Computed values

* rhombohedral ordered CdSe0.75Te0.25 (space group R3m): GW (G0W0 from r2SCAN) calculated Eg (direct) 1.022 eV
* rhombohedral Ni2Te3 (space group R-3): PBEsol density of states within about 0.2 eV of the Fermi energy 0.552 states/eV per atom, arithmetic mean of the Voigt and Reuss shear moduli 34.62 GPa, Young's modulus E in the Hill approximation 90.99 GPa, elastic modulus C11 145.2 GPa, elastic modulus C12 65.04 GPa, elastic modulus C13 55.51 GPa
* L10 FePt, at 4 GPa: OFR2 mean atomic volume 13.3 Å^3/atom [measured: FePt (P4/mmm) at ambient pressure: volume 13.70 Å³/atom (diffraction)]
* melilite-type Ca2MgSi2O7: PBEsol a 7.824 Å, cell length c 4.982 Å, ρ_calc 2.969 g/cm³, mean distance to the closest neighbouring atom 1.779 Å [measured: a = 7.84, c = 5.01 Å (åkermanite), density 2.94 g/cm³ (akermanite, from specific gravity)]
* trigonal BaZn2As2 (space group P-3m1), (0001) biaxial strain, ε = -2%: r2SCAN-L mean atomic volume 23.4 Å^3/atom [measured: unstrained BaZn2As2 (Pnma): volume 23.19 Å³/atom (diffraction)]
* trigonal AuAg2SnBi (space group P3m1): SCAN+rVV10 optical reflectance for 589 nm light 80.87 %, index of refraction n for 589 nm light 1.605, extinction coefficient κ (λ = 589 nm) 5.174, index of refraction n for 193 nm light 0.805, extinction coefficient κ (λ = 193 nm) 1.655
* rhombohedral TiSHI (space group R3m): mBJ calculated electronic band gap 1.19 eV
* Co4Pt5Zn (space group P4/mmm): r2SCAN total magnetic moment per atom 0.99 μ_B/atom